DFT (r2SCAN) gives V3Cr7W2 (space group Immm, #71) a density of 9.746 g/cm³, a mean distance to the nearest neighbour of 2.503 Å, a lattice constant a of 4.147 Å, a lattice constant b of 5.860 Å, a lattice constant c of 12.40 Å and a mean distance from W to its 8 nearest neighbours of 2.552 Å.

evGW0@r2SCAN predicts that MgLa2GeO6 (space group R-3, #148) (pressure: 20 GPa) has a calculated band gap of 7.04 eV.

DFT (r2SCAN) gives Sn5C3Ge2 (space group I-4m2, #119) a density of states within about 0.2 eV of the Fermi level of 0.083 states/eV per atom.

DFT-PBEsol gives 8H-SiC (space group P63mc) (-1.5% uniaxial strain along [1-100]) an energy relative to the unstrained cell of 3.394 meV/atom and a uniaxial stress, positive in tension of -7.026 GPa.

DFT (r2SCAN) gives Sn2GeSe3 (space group Cm, #8) a volume of 26.7 Å³/atom.

DFT-PBEsol predicts that Nb2Co3NiSi4 (space group C222, #21) has a density of states within about 0.4 eV of the Fermi level of 0.625 states/eV per atom, a spin polarisation near the Fermi level of 1.21 %, a shear modulus (Hill average) of 104.1 GPa, a Young's modulus (Hill average) of 269.5 GPa, a highest zone-centre vibration of the computed cell of 550.9 cm⁻¹ and a largest spin moment on one atom of 0.120 μB.

hybrid DFT (HSE06) gives NaNbS3 (space group R-3, #148) a lowest optical phonon at the zone centre (negative if imaginary) of 58.97 cm⁻¹.

hybrid DFT (HSE06) predicts that NbRu3Al2 (space group Cmmm, #65) has a calculated band gap of 0.00 eV.

DFT (LDA) predicts that CrRh (space group Pmma) (remark: doubtful: it includes the strain energy of another functional's geometry) has a formation energy of -0.08 eV/atom.

MACE-MPA-0 (machine-learned potential) predicts that TaNb3As2P2 (space group Cm, #8) has a volume of 16.5 Å³/atom.

rVV10 predicts that AgI (space group Cmme) has a density of 5.591 g/cm³, a mean distance to the nearest neighbour of 2.704 Å, a lattice constant a of 5.991 Å, a lattice constant c of 6.996 Å and a mean distance from the Ag site to its 4 nearest neighbours of 2.850 Å. Experiment gives AgI (iodargyrite, P63mc) a density of 5.69 g/cm³ (measured specific gravity).

SevenNet-l3i5+D3(BJ) (machine-learned potential) gives BaCaBiF (space group P4/nmm) a volume of 31.4 Å³/atom.

DFT (r2SCAN) predicts that KInRuH6 (space group P312, #149) (remark: without LO-TO splitting) has a highest zone-center phonon of 1956 cm-1.

SG4 gives Au2TlBiCl6 (space group R-3, #148) a mean electronic relative permittivity of 4.562 and a long-wavelength refractive index (mean over directions) of 2.136.

DFT (r2SCAN) gives potassium aurate(III) (KAuO2) (space group Cmcm, #63) a lowest optical phonon at the zone centre (negative if imaginary) of 82.12 cm⁻¹, a mean electronic relative permittivity of 3.486 and a long-wavelength refractive index (mean over directions) of 1.867.

LDA+SOC predicts that rock salt hafnium(IV) carbide (space group Fm-3m, #225) ((111) biaxial strain, ε = +3%) has a density of states within about 0.2 eV of the Fermi level of 0.152 states/eV per atom and a mean Fermi velocity of 5.384 10⁵ m/s.

DFT (LDA) gives NiB (space group Cmcm) a density of states within about 0.2 eV of the Fermi level of 0.273 states/eV per atom and a mean Fermi velocity of 4.646 10⁵ m/s.

hybrid DFT (HSE06) predicts that KNaMg2Bi2 (space group P4mm, #99) has a calculated band gap of 0.74 eV.

PET-MAD-S 1.6 (machine-learned potential) predicts that VSiSb (space group P4/nmm, #129) has an elastic constant C44 of 115.2 GPa, a Poisson's ratio (Hill average) of 0.200, a longitudinal speed of sound in a polycrystal of 6.371 km/s, a transverse speed of sound in a polycrystal of 3.900 km/s and an elastic Debye temperature of 504.8 K.

hybrid DFT (HSE06) gives Cd4HgSe2Te3 (space group Imm2) a volume of 32.7 Å³/atom.

DFT (r2SCAN) gives zinc blende magnesium selenide a bulk modulus of 50 GPa. As measured, MgSe (Fm-3m) has a bulk modulus of 62.8 GPa (powder, energy-dispersive X-ray diffraction under pressure).

DFT-PBEsol gives Al4P2AsSb (space group P-4m2, #115) a lowest optical phonon at the zone centre (negative if imaginary) of 65.54 cm⁻¹.

DFT (LDA) gives Sr3AsBi (space group Pmmn, #59) a formation energy of -1.08 eV/atom.

DFT-PBEsol gives InGaAl3As5 (space group Imm2, #44) a hole mass (harmonic mean over directions) of 0.159 m_e, a shear modulus (Hill average) of 36.85 GPa, a Young's modulus (Hill average) of 93.64 GPa, a Poisson's ratio (Hill average) of 0.271 and a Vickers hardness (empirical estimate) of 5.564 GPa.

GAM predicts that costibite (cobalt sulfoantimonide) has a formation energy of 0.07 eV/atom.

DFT-PBEsol gives Ti6PdCu (space group Pm-3) a bulk modulus of 141 GPa.

hybrid DFT (HSE06) predicts that K2SrZn2S4 (space group C2/m, #12) has a volume of 26.0 Å³/atom.

DFT-PBEsol gives Bi6WO12 (space group R-3, #148) (+4.5% shear, axes [1-100] and [11-20]) a calculated smallest direct gap of 2.343 eV.

MGGAC gives Mg2TaO3 (space group C2/m, #12) a density of states within about 0.4 eV of the Fermi level of 0.295 states/eV per atom.

AM05 gives BaCuInSn (space group R3m, #160) (keeping the BaPdInSn lattice) a density of states within about 0.2 eV of the Fermi level of 0.514 states/eV per atom and a mean Fermi velocity of 3.961 10⁵ m/s.

hybrid DFT (HSE06) predicts that Cs2PbCl4Br2 (space group I4/mmm, #139) (keeping the Cs2GeCl4Br2 lattice) has a calculated smallest direct gap of 2.056 eV.

MACE-MPA-0 (machine-learned potential) predicts that scheelite-type CaMoO4 (space group I41/a) (remark: without LO-TO splitting) has a highest zone-center phonon of 835 cm-1. Experimentally, it has a highest zone-centre phonon of 880 cm⁻¹ (scheelite, powder, Raman).